{"formula": "Cu4TiSe4", "sg": "I-42m", "xc": "HSE06 hybrid DFT", "calculated direct gap E_g^dir [eV]": 2.47, "bandgap calculated with spin–orbit coupling (SOC) [eV]": 2.04, "expt.": "Cu4TiSe4 (cubic, sulvanite-related 2x2x2 superstructure, F-43c): smallest direct gap = 1.31 eV (powder, diffuse reflectance), band gap = 1.15 eV (film, spectroscopic ellipsometry)"}
{"formula": "KTlGeSe₃", "sg": "C2/m", "xc": "r2SCAN+rVV10", "theoretical density [g cm⁻³]": 5.10, "energy relative to competing phases [meV per atom]": 0, "cohesive energy [eV per atom]": 3.30}
{"formula": "Ta₄CoAs", "sg": "P4/mcc", "xc": "phonons alone in r2SCAN, at 300 K", "electron λ_mfp (300 K, r2SCAN) [nm]": 4.4}
{"formula": "ditin trioxide", "sg": "R3̄", "xc": "rev-vdW-DF2", "theoretical density [g cm⁻³]": 5.46, "energy relative to competing phases [meV per atom]": 43}
{"formula": "CaBe2N2", "sg": "I4/mcm", "case": "gap: G0W0, wavelength: 1310, height: 262", "xc": "r2SCAN with the gap of G0W0@r2SCAN, with independent particles", "n_max at 1310 nm": 2.10}
{"formula": "Ge₅Te₆", "sg": "R3̄m", "case": "(011̄8) face", "xc": "GGA-PBEsol", "γ_surf [J/m^2]": 0.33}
{"formula": "ordered MgTe₀.₇₅Se₀.₂₅", "sg": "P4̄m2", "xc": "HSE06 hybrid DFT", "calculated E_g [eV]": 3.06}
{"formula": "InGeSe", "sg": "R3̄m", "case": "scheme: MBD-FI, parts: layers", "xc": "HSE06 without dispersion (on r2SCAN+rVV10's structures)", "exfoliation energy per unit area from dispersion-uncorrected HSE06 [meV Å⁻²]": -1.1}